* BeLiH3 [C2/c]: GGA-PBE theoretical density 0.80 g/cm3, formation energy ΔE_cp relative to the most competing phases 17 meV per atom, cohesive energy 2.64 eV/atom
* NaBi3O4(IO3)2 [P1]: GGA-PBE theoretical density 6.24 g/cm3, formation energy ΔE_cp relative to the most competing phases 28 meV per atom, cohesive energy 3.55 eV/atom
* CaSO4·2H2O gypsum: r²SCAN+rVV10 net magnetization 0.00 μB/atom
* Lu2LiPS2 [P-3m1]: r²SCAN+rVV10 computed energy gap 0.76 eV
* Zn4Ni5Co4La [I4/mcm]: r²SCAN (remark: the magnetic order is undecided) net magnetization 0.53 μB/atom
* wolframite-type gallium tantalate: DD-RSH-CAM with spin-orbit coupling computed energy gap 6.41 eV [experiment: band gap 4.61 eV (powder, diffuse reflectance)]
* Cu2BaAs4 [I4/mmm]: r²SCAN+rVV10 theoretical density 6.01 g/cm3, formation energy ΔE_cp relative to the most competing phases 77 meV per atom, cohesive energy 3.64 eV/atom, electronic density of states at the Fermi level N(E_F) 0.26 per eV per atom
* Th2(CN2)N2 [P-3m1]: HSE computed lowest direct bandgap 3.14 eV
* Rb2NaGaAs2 [Ibam]: rev-vdW-DF2 ΔE_f -0.53 eV/atom
* ferroelectric orthorhombic zirconium dioxide: GGA-PBE incompressibility 181 GPa [experiment: ZrO2 (P21/c): bulk modulus 187 GPa (single crystal, average of single-crystal elastic constants from Brillouin scattering)]
* TaCoPb2O6 [Fm-3m]: r²SCAN computed energy gap 1.53 eV
* PdPb2Bi [Cmce], no spin: r²SCAN ΔE_f -0.14 eV/atom
* PaTh2O6 [P-3m1]: HSE computed lowest direct bandgap 1.73 eV, theoretical density 10.23 g/cm3
* SnSc3B5 [P-6m2]: GGA-PBE modulus of elasticity in shear 113 GPa, elastic modulus 267 GPa
* Ba(OH)2·H2O [Pmc2_1]: HSE computed lowest direct bandgap 6.16 eV
* K28Rb9Cl37 [P-4m2]: r²SCAN+rVV10 theoretical density 2.04 g/cm3, formation energy ΔE_cp relative to the most competing phases 50 meV per atom, cohesive energy 3.34 eV/atom
* VNbCl6 [P-31m]: r²SCAN+rVV10 ΔE_f -1.65 eV/atom
* Ba2InTaO6 [R-3m]: HSE computed lowest direct bandgap 4.14 eV
* Sr2PH [R-3m]: r²SCAN net magnetization 0.00 μB/atom
* InMg3B [Pm-3m]: r²SCAN ΔE_f 0.14 eV/atom
* MnCuF6 [P-1]: r²SCAN+U (remark: the magnetic order is undecided) maximum local magnetic moment 2.57 μB, μ_0M_s 0.00 T, E(lowest non-FM order) − E(FM) -9 meV per magnetic atom
* InNbO3 [Fd-3m]: HSE computed energy gap 0.00 eV
* TiRhSn [F-43m]: GGA-PBE ΔE_f -0.55 eV/atom
* ZrHfO2S2 [P2_1]: r²SCAN+rVV10 theoretical density 6.61 g/cm3, formation energy ΔE_cp relative to the most competing phases 0 meV per atom, cohesive energy 6.94 eV/atom
* cubic potassium hexabromotellurate: DD-r²SCANH with spin-orbit coupling difference between the lowest direct and fundamental band gaps (E_dir − E_g) in DD-r2SCANH 0.36 eV
* AlGa2ZnNiGd [Cmcm]: r²SCAN+rVV10 modulus of elasticity in shear 66 GPa, elastic modulus 162 GPa
* CuLi2F4 [P2/c]: r²SCAN maximum local magnetic moment 0.76 μB, μ_0M_s 0.00 T, E(lowest non-FM order) − E(FM) -1 meV per magnetic atom
* AuPtF6 [P-1]: r²SCAN maximum local magnetic moment 0.56 μB, μ_0M_s 0.00 T, E(lowest non-FM order) − E(FM) -1 meV per magnetic atom
* LaHfO2N [P212121]: HSE06+D3 computed energy gap 3.82 eV [experiment: LaHfO2N (Pnma): band gap 3.35 eV]
* Co9Zr8Sb8 [F-43m]: r²SCAN ΔE_f -0.66 eV/atom
* Hf3LuN5 [Cm]: HSE computed energy gap 2.49 eV
* cristobalite-type phosphorus oxynitride [I2_12_12_1]: r²SCAN+rVV10 theoretical density 2.78 g/cm3, formation energy ΔE_cp relative to the most competing phases -57 meV per atom, cohesive energy 5.05 eV/atom